DFT results

At the r2SCAN level, LiTiOF (space group Pc) shows a bulk modulus of 93 GPa. According to r2SCAN+rVV10, Mo4Ta8LiN16 (space group P4/mmm) (substrate: MgO(001)) has a strain at the best simple match to MgO(001) of 1.4 %, a strain at the best match to MgO(001) that keeps its symmetry of 1.4 %, a strain at the best simple match to MgO(001) that keeps its symmetry of 1.4 % and a smallest cell that fits MgO(001) within 2% of 35 Å². At the r2SCAN level, Sn2Ir2Ba (space group P4/nmm) shows an energy of formation of -0.5 eV per atom. According to PBEsol, IrLi (space group P-6m2) has a volume of 13 Å³ per atom. Experiment gives it a volume of 13.36 Å³/atom (diffraction). At the Meep, on r2SCAN with the gap of HSE06 level, Au3Si4P4H (space group R3m) (gap: HSE06) shows a mask's difference in best focus between two pitches of 6.3 nm and a contrast of the mask's dense lines of 93.9 %. At the r2SCAN level, PtBeO3 (space group R-3c) shows a shear modulus of 114 GPa and a Young's modulus of 296 GPa. According to r2SCAN, Ti2InC (space group P63/mmc) has a net moment of 0.0 μB per atom. At the Boltzmann equation in PET-MAD, on a structure that the potential relaxed and DFT didn't level, InLu2LaBa3O9 (space group R3) (temperature: 300) shows a mean lattice thermal conductivity at 300 K by the Boltzmann equation in a learned potential of 1.25 W/(m K), a lattice thermal conductivity in its best direction at 300 K by the Boltzmann equation in a learned potential of 1.48 W/(m K), a lattice thermal conductivity in its worst direction at 300 K by the Boltzmann equation in a learned potential of 1.13 W/(m K), a ratio of the best direction's lattice thermal conductivity to the worst's at 300 K by the Boltzmann equation in a learned potential of 1.31, a mean lattice thermal conductivity with one isotope of each element at 300 K by the Boltzmann equation in a learned potential of 1.25 W/(m K) and a mean width of the phonons, as a share of their frequency, at 300 K by the Boltzmann equation in a learned potential of 6.05 %.